First-principles data

- CaTe (space group F-43m), (110) surface: r2SCAN meta-GGA γ_surf 0.4 J m-2
- wurtzite-derived ZnSiN₂: an optimally tuned hybrid with spin-orbit coupling computed E_g 5.5 eV
- (101) chalcopyrite ZnSiSb₂ surface: r²SCAN+rVV10 ionisation energy 4.6 eV
- MgHfBr₆ (space group No. 146): r²SCAN+U G 6 GPa, Young's modulus of elasticity 16 GPa
- (101) Co₂P surface (space group No. 62): r2SCAN meta-GGA E_vac − E_F 4.7 eV
- BaZnTe₂O₇ (space group No. 40): r2SCAN meta-GGA compression modulus 88 GPa
- Ca₃ZnO (space group No. 221): r²SCAN+rVV10 formation energy from the elements -1.4 eV atom⁻¹
- LuScO₃ (space group No. 185): r2SCAN meta-GGA volume per atom 13 Å3/atom
- ZnAlSbTe (space group No. 31): HSE06 hybrid DFT computed E_g 2.2 eV
- CaCu6O8 (space group Fm-3m): r²SCAN+U magnetic moment 0.3 μB per atom
- NbVO₅ (space group No. 9): DD-r²SCANH with spin-orbit coupling DD-r2SCANH minimum direct gap minus fundamental gap 0.14 eV
- SrPdTeO₆ (space group No. 149): DD-r²SCANH with spin-orbit coupling computed E_g 4.3 eV
- Mg3CdTe4 (space group P-43m): DD-r²SCANH with spin-orbit coupling DD-r2SCANH minimum direct gap minus fundamental gap 0.00 eV
- Li₃Nb₄VO₁₂ (space group No. 1): r2SCAN meta-GGA E_p,mid/E_p,max of the three principal plasma energies 0.85, solar absorptance of a flat surface 80 %, light transmittance τ_v of a layer of thickness 10 nm under daylight illumination 81 %, plasmonic quality factor −ε_1/ε_2 at 633 nm 0.00, optical reflectance for 633 nm light 17 %, polarization-dependent reflectance difference (633 nm) 1 points
- Mg₈V₅O₁₆ (space group No. 12): r²SCAN+U computed E_g^dir 0.98 eV
- Mg₄VO₅ (space group No. 12), temperature: 300, grain: 50: Boltzmann equation in r²SCAN+U mean fractional linewidth ⟨Γ/ω⟩ at room temperature from the r2SCAN+U phonon Boltzmann equation 0.68 %, wave-like tunneling fraction of the lattice thermal conductivity at room temperature from the Boltzmann transport equation with r2SCAN+U 1.82 %
- La₅Te₅S₂ (space group No. 12): r²SCAN+rVV10 hyperbolic bandwidth 0.14 eV, metric chroma (C*) 7, CIELAB L* 59, color coordinate a* -1, b* -7, minimum ħω_p over polarizations 0.96 eV
- Sc2IrGa (space group Pmmm), no spin: r2SCAN meta-GGA volume per atom 18 Å3/atom
- ZnPtO₃ (space group No. 148): HSE06 hybrid DFT computed E_g 3.3 eV
- Ga4Te3 (space group Pnnm): phonons at Γ and the response to a field (r²SCAN+rVV10) DC dielectric constant specified in the AMSET settings 30.4, effective polar phonon energy 15 meV
- CuP2 (space group P21/c): r2SCAN meta-GGA volume per atom 16 Å3/atom; vs lab value: volume 16.14 Å³/atom (diffraction)
- Lu₄B₃C₄ (space group No. 12): r2SCAN meta-GGA formation energy from the elements -0.6 eV atom⁻¹
- Y₆SbP₄ (space group No. 63): r2SCAN meta-GGA hyperbolic bandwidth 0.00 eV, metric chroma (C*) 7, CIELAB L* 64, color coordinate a* -3, b* -6, minimum ħω_p over polarizations 1.30 eV
- Zr6FeTe2 (space group P-62m), (10-10) surface: r2SCAN meta-GGA E_vac − E_F 3.5 eV